Calculated properties

Within MS1, Al4Au2PtAg (P2_1) is found to have a calculated band-gap energy of 0.0 eV. Within r2SCAN meta-GGA, the (11-20) surface plane of PtBa2 (R-3m) (t_film = 6.8 Å) is found to have an avg. NN distance rNN of 3.004 angstrom, a film thickness (nucleus to nucleus) of 4.380 angstrom and a min. internuclear distance of 2.973 angstrom. SnInZr2 (P4/mmm) was studied in r2SCAN meta-GGA, where its average DOS within approximately ±0.4 eV of the Fermi level equals 0.503 states/eV per atom. The (001) surface of Ag4Zn2Ga5 (C2/m) (12.6 Å film) was studied in r2SCAN meta-GGA, where its E_vac − EF equals 4.3 eV. Within HISS, the (110) surface plane of CuSr2 (I4/mmm) (t_film = 8.0 Å) is found to have an E_vac − EF of 2.5 eV. The (11-20) surface plane of Au3Pt (P-6m2) (t_film = 5.6 Å) was studied in DFT-LDA, where its average DOS within approximately ±0.2 eV of the Fermi level equals 0.498 states/eV per atom. Within HSE06 hybrid DFT, the (100) surface of Cs2PdH4 (P42/mnm) (12.2 Å film) is found to have a calculated smallest direct gap of 3.994 eV. A hafnium atom occupying a tantalum lattice site in TaTi2Sb (P4_2/mmc) (1-in-8 replacement) was studied in r2SCAN+SOC, where its ΔE_sub equals -0.1 eV. A neutral Te vacancy (site 2 of 5) in W3MoSe3Te5 (Cm) (24-atom cell, from the pure elements) was studied in SCAN (remark: doubtful: it includes the strain energy of another functional's geometry), where its defect formation energy equals 2.7 eV. A neutral iron-site vacancy (next to 8 Fe) in GaFe5Ge2 (I4/mmm) (vs. pure elements, 32 atoms/cell) was studied in rev-vdW-DF2 (remark: doubtful: it includes the strain energy of another functional's geometry), where its defect formation energy equals 1.8 eV. A silicon atom occupying a gallium lattice site (next to 3 As and 1 P) in Ga3In5PAs7 (Pmm2) (1-in-6 replacement) was studied in r2SCAN+SOC (remark: doubtful: it includes the strain energy of another functional's geometry), where its ΔE_sub equals 1.4 eV. Within r2SCAN meta-GGA, a cadmium atom occupying a silver lattice site (next to 7 Ag, 2 Au and 2 Ga) in GaAg7Au3 (P3) (1-in-21 replacement) is found to have an a of 5.759 angstrom, a length of lattice vector c of 6.976 angstrom, an average bond length at the dopant site (11 nearest neighbors) of 2.902 angstrom and a relative variation of the volume per atom of 0.552 %. A neutral N interstitial in Zr6FeGa2 (P-62m) (27-atom cell, from the pure elements) was studied in MACE-MPA-0 (machine-learned potential), where its defect formation energy equals -2.9 eV. Within HSE06 hybrid DFT, Ba2OTe (P4/nmm) is found to have a calculated width of the largest electronic gap close to EF of 2.669 eV and a calculated electronic gap between occupied and empty levels of 2.669 eV. Experimentally, it has a band gap of 2.93 eV (single crystal, optical absorption edge). Within DFT (PBEsol), Bi2Au3K2Fr (R-3m) is found to have an atomic volume of 32 Å³/atom. Within BEEF-vdW, an antimony atom occupying a copper lattice site in orthorhombic copper germanate (1-in-8 replacement) (remark: not the ground state; doubtful: the moment doesn't fit the electron count, so bands are partly filled on this k-mesh) is found to have a total spin magnetic moment of the cell of 5.018 μB and a largest local magnetic moment (spin contribution) of 0.610 μB. The (110) surface of Ti3MoN2 (C2/m) (11.3 Å film) was studied in r2SCAN meta-GGA, where its avg. NN distance rNN equals 2.018 angstrom, its film thickness (nucleus to nucleus) equals 9.975 angstrom and its min. internuclear distance equals 1.890 angstrom. Within DFT-LDA, a neutral yttrium-site vacancy in Cu6Y2Ca (P6/mmm) (27-site supercell) is found to have an average DOS within approximately ±0.4 eV of the Fermi level of 0.543 states/eV per atom. W3TaSe6Te2 (P-6m2) was studied in HSE06 hybrid DFT, where its average DOS within approximately ±0.4 eV of the Fermi level equals 0.175 states/eV per atom. Within HSE06 hybrid DFT, the (110) surface plane of Ni5Sc4Ca (P4/mmm) (t_film = 6.7 Å) is found to have an average DOS within approximately ±0.2 eV of the Fermi level of 0.485 states/eV per atom. Within DFT-LDA, the (001) surface plane of pyrite-type GeN2 (t_film = 9.4 Å) is found to have an E_vac − E_VBM of 5.3 eV. Within r2SCAN meta-GGA, Au4Mn3 (I4/mmm) (remark: not the ground state) is found to have a stiffness matrix element C13 of 89.97 GPa, a stiffness matrix element C33 of 198.3 GPa, a stiffness matrix element C44 of 52.20 GPa, a largest local magnetic moment (spin contribution) of 4.253 μB and a ν_VRH of 0.389. Within HSE12, MoNb2 (I4/mmm) is found to have an average DOS within approximately ±0.2 eV of the Fermi level of 0.671 states/eV per atom and a mean Fermi speed of 6.554 10⁵ m/s. Within DFT (PBEsol), Sr2Pt3AgSn4 (P-4m2) is found to have an average DOS within approximately ±0.4 eV of the Fermi level of 0.448 states/eV per atom. A bismuth atom occupying a germanium lattice site (site 3 of 3) in SnGe3SeTe3 (Cm) (1-in-18 replacement) was studied in DFT (PBEsol) (remark: doubtful), where its ΔE_sub equals 0.2 eV. Within HISS, TaTi2Si6 (C222) is found to have an average DOS within approximately ±0.4 eV of the Fermi level of 0.228 states/eV per atom. Within MS-B86bl, a mercury atom occupying a zinc lattice site in Bi2ZnBa2 (C2/c) (1-in-6 replacement) is found to have a calculated electronic gap between occupied and empty levels of 0.134 eV. A zinc atom occupying a germanium lattice site in calcium metagermanate perovskite (Pnma) (1-in-8 replacement) was studied in r2SCAN meta-GGA, where its a equals 5.320 angstrom, its cell parameter along the b axis equals 7.483 angstrom, its length of lattice vector c equals 5.294 angstrom, its average bond length at the dopant site (6 nearest neighbors) equals 2.012 angstrom and its relative variation of the volume per atom equals 1.741 %. Within EAM (force field), Cu2Pt3Co (Pmm2) is found to have a wavenumber of the lowest-lying optical phonon at the Brillouin zone centre (negative if imaginary) of 54.62 cm-1. Within r2SCAN meta-GGA, an iridium atom occupying a zinc lattice site (site 1 of 8) in ZnS (zinc sulfide) (P3m1) (3.12% Ir substitution) (remark: doubtful: the moment doesn't fit the electron count, so bands are partly filled on this k-mesh) is found to have a total spin magnetic moment of the cell of 1.222 μB and a largest local magnetic moment (spin contribution) of 0.636 μB. Within r2SCAN meta-GGA, a palladium atom occupying a platinum lattice site (next to 1 Au and 11 Pt) in AuPt8 (I4/mmm) (1-in-24 replacement) is found to have an average DOS within approximately ±0.4 eV of the Fermi level of 1.421 states/eV per atom. CdZnFr2Sb2 (Amm2) was studied in PET-MAD-S 1.6 (machine-learned potential), where its atomic volume equals 40 Å³/atom.